{"formula": "BaO6SnSrTi", "sg": "F-43m", "case": "in the unit cell of BaSrZrSnO6", "xc": "GGA-PBE", "effective mass of electrons [m_e]": 0.43}
{"formula": "1T-titanium diselenide", "sg": "P-3m1", "case": "at 4 gigapascals", "xc": "vdW-DF-C09", "near-Fermi-level density of states (DOS, window half-width ≈ 0.2 eV) [states/eV per atom]": 0.291, "average electron speed at the Fermi level [10⁵ m/s]": 4.501}
{"formula": "rock-salt InN", "sg": "Fm-3m", "case": "at 12 GPa", "xc": "SevenNet-0 (machine-learned potential)", "remark": "without LO-TO splitting", "top zone-centre optical mode [cm⁻¹]": 339, "experiment": "InN (F-43m): highest zone-centre phonon 457 cm⁻¹ (film, Raman scattering)"}
{"formula": "ordered Cd0.5Zn0.5O", "sg": "Cm", "case": "(001) biaxial strain, ε = -2%", "xc": "GGA-PBE", "cell volume per atom [Å³ per atom]": 14}
{"formula": "silicon-III", "xc": "GGA-PBE", "mass density [g/cm^3]": 2.529, "average nearest-neighbor distance [angstrom]": 2.338, "unit-cell edge length a [angstrom]": 6.657, "minimum distance from Si to any other atom [angstrom]": 2.338, "experiment": "density 2.559 g/cm³ (Si-III (gamma), cubic, metastable, after pressure release), a = 6.636 Å (Si(III), cI16, metastable phase made under pressure)"}
{"formula": "MoN4Zr3", "sg": "P-6m2", "xc": "LAK", "near-Fermi-level density of states (DOS, window half-width ≈ 0.2 eV) [states/eV per atom]": 0.485}
{"formula": "zincblende aluminum antimonide", "xc": "r²SCAN", "νH": 0.257, "empirical Vickers hardness estimate [GPa]": 4.886, "polycrystalline P-wave velocity [km/s]": 4.867, "transverse elastic wave velocity in the polycrystal [km/s]": 2.783, "θD from the mean sound velocity [K]": 297.8, "experiment": "Poisson's ratio 0.33 (zincblende), Knoop hardness 4 GPa, longitudinal speed of sound 4.85 km/s (298 K), transverse speed of sound 2.84 km/s, Debye temperature 292 K (zincblende, 300 K)"}
{"formula": "ordered InP0.5As0.5", "sg": "P-4m2", "case": "applied [001]–[100] shear of +2.25%", "xc": "HSE06", "remark": "doubtful: the step to a band edge, which was taken from another method's bands, may not hold here", "computed smallest valence-to-conduction band gap at the same k-point [eV]": 0.644}